First-principles data

With DFT-r2SCAN, we obtain for rock-salt AlP [Fm$\bar{3}$m, No. 225] a calculated E$_{gap}$ of 0.00 eV. Measurements on AlP (F-43m) find a band gap of 2.45 eV (300 K, indirect).
Calculations on Ba$_{2}$ZrTiO$_{6}$ [P4/mmm, No. 123] (-3% uniaxial strain along [110], other dimensions held) with HSEsol yield a calculated E$_{gap}$ of 3.72 eV. Experimentally, unstrained Ba2ZrTiO6 (alloy, Pm-3m) has a band gap of 3.3 eV (diffuse reflectance).
With HSE06@PBE, we obtain for a 2D sheet of Hf$_{2}$SSe$_{3}$ a calculated E$_{gap}$ of 1.29 eV.
Calculations on HfSiO$_{4}$ [P$\bar{4}$2$_{1}$m, No. 113] with PBE0 yield a calculated E$_{gap}$ of 5.61 eV. In experiments on HfSiO4 (amorphous), the band gap is 6.0 eV.